First-principles data

crystal, symmetry, system, functional, result, measured
trigonal As5K3O9, No. 157, -, DFT-PBEsol, εs 9.0, -
RbZn4As3, P4/mmm, +1.5% biaxial strain in the (001) plane, DFT-PBE, V/N 23.7 Å³ per atom, "unstrained RbZn4As3 (P4/mmm): volume = 22.52 Å³/atom (200 K, diffraction)"